Within r2SCAN, the Pt-Au compound Pt3Au (I4/mmm, no. 139) is found to have a magnetic moment of 0.00 μB/atom.
tetragonal BaFe2As2 (I4/mmm) was studied in PBE, where its formation energy equals -0.58 eV/atom.
Within r2SCAN, RaRuPdSb2 (radium ruthenium palladium antimonide) (P4/nmm, no. 129) is found to have a states at Fermi level of 0.60 per eV per atom.
Within r2SCAN, Ni3H (nickel hydride) (P6_322, no. 182) is found to have a largest atomic moment of 0.59 μB, a magnetisation of 0.57 T, a size of the spin polarisation at Fermi level of 73 % and a lead of parallel spins over the best other order of 12 meV per magnetic atom.
the V-Fe compound VFe3 (Fm-3m, no. 225) was studied in PBE, where its magnetic moment equals 1.23 μB/atom.
NiHPO4·3H2O (P1, no. 1) was studied in r²SCAN+U+rVV10 (remark: the magnetic order is undecided), where its largest atomic moment equals 1.74 μB, its magnetisation equals 0.18 T and its lead of parallel spins over the best other order equals 0.0 meV per magnetic atom.
Within PBE, PrRu2B2 (praseodymium ruthenium boride) (Fddd, no. 70) is found to have a volume of 15.1 Å³/atom.
antiperovskite Co3SnC was studied in PBEsol, where its computed band gap equals 0.00 eV.
Within r2SCAN, BaLaMnO4 (P4/mmm) is found to have a formation energy of -2.96 eV/atom.
Within HSE06, NaVWO6 (sodium vanadium tungsten oxide) (P3, no. 143) is found to have a computed band gap of 4.47 eV.
FeOF (Pmn2_1, no. 31) was studied in r²SCAN+U, where its volume equals 11.1 Å³/atom.
Sr2Zn2HfN4 (strontium zinc hafnium nitride) (R-3m, no. 166) was studied in r2SCAN, where its density equals 7.26 g/cm³, its energy above competing phases equals 27 meV/atom and its cohesive energy equals 4.49 eV/atom.
Within r2SCAN, Na6Mn5Te8 (sodium manganese telluride) (C2, no. 5) (remark: the magnetic order is undecided) is found to have a lead of parallel spins over the best other order of -211 meV per magnetic atom.
the Mn-Ni-Pt compound MnNiPt (Pmma, no. 51) was studied in PBE, where its computed band gap equals 0.00 eV.
Within HSE06, Ba2Cd(BO3)2 (R-3m, no. 166) is found to have a formation energy of -2.54 eV/atom.
KTcO(PO4) (Fdd2, no. 43) was studied in r2SCAN, where its density equals 3.38 g/cm³, its energy above competing phases equals 57 meV/atom and its cohesive energy equals 5.23 eV/atom.
BaPtH6 (barium platinum hydride) (R-3m, no. 166) was studied in r²SCAN+rVV10, where its magnetic moment equals 0.00 μB/atom.
CeBr2Cl2 (P2/c) was studied in r²SCAN+rVV10, where its density equals 3.74 g/cm³, its energy above competing phases equals 92 meV/atom and its cohesive energy equals 3.95 eV/atom.
SeBr2 (Pnn2, no. 34) was studied in HSE06, where its computed least direct gap equals 2.09 eV.
Within r2SCAN, Sc2FeB2 (scandium iron boride) (P4/nmm, no. 129) (remark: the magnetic order is undecided) is found to have a largest atomic moment of 1.85 μB, a magnetisation of 0.18 T, a size of the spin polarisation at Fermi level of 28 % and a lead of parallel spins over the best other order of 0.0 meV per magnetic atom.
When Co23B6 (Fm-3m) is measured, the volume is 9.87 Å³/atom (diffraction). Within r2SCAN, Co23B6 (Fm-3m) is found to have a volume of 9.6 Å³/atom.
Within HSE06, KNaTi2O5 (potassium sodium titanium oxide) (Cmme, no. 67) is found to have a computed least direct gap of 4.81 eV.
CsFeSnF6 (F-43m) was studied in r²SCAN+U, where its magnetic moment equals 0.00 μB/atom.
Sc2GeF8 (Imm2, no. 44) was studied in r²SCAN+rVV10, where its bulk modulus equals 44 GPa.
Cs4NaNi3O8 (cesium sodium nickel oxide) (Amm2, no. 38) was studied in r2SCAN, where its formation energy equals -1.21 eV/atom.
KCu2NbS4 (Ama2) was studied in HSE06, where its computed band gap equals 2.73 eV.
Within r2SCAN, MgSO3·5H2O (P1, no. 1) is found to have a computed least direct gap of 5.60 eV.
Within r²SCAN+rVV10, Sr(OH)Cl (P63mc) is found to have a computed least direct gap of 5.48 eV.
Within r²SCAN+rVV10, Cs3InBr6 (cesium indium bromide) (P2_1/c, no. 14) is found to have a density of 4.05 g/cm³, an energy above competing phases of 49 meV/atom and a cohesive energy of 3.04 eV/atom.
Sc2Hf2O7 (scandium hafnium oxide) (Cc, no. 9) was studied in r2SCAN, where its density equals 7.22 g/cm³, its energy above competing phases equals 55 meV/atom and its cohesive energy equals 7.47 eV/atom.
Within HSE06, Ba2LaGaTe5 (Cmc21) is found to have a computed band gap of 1.03 eV.
Within r²SCAN+rVV10, RbNb3O2N4 (Immm, no. 71) is found to have a magnetic moment of 0.00 μB/atom.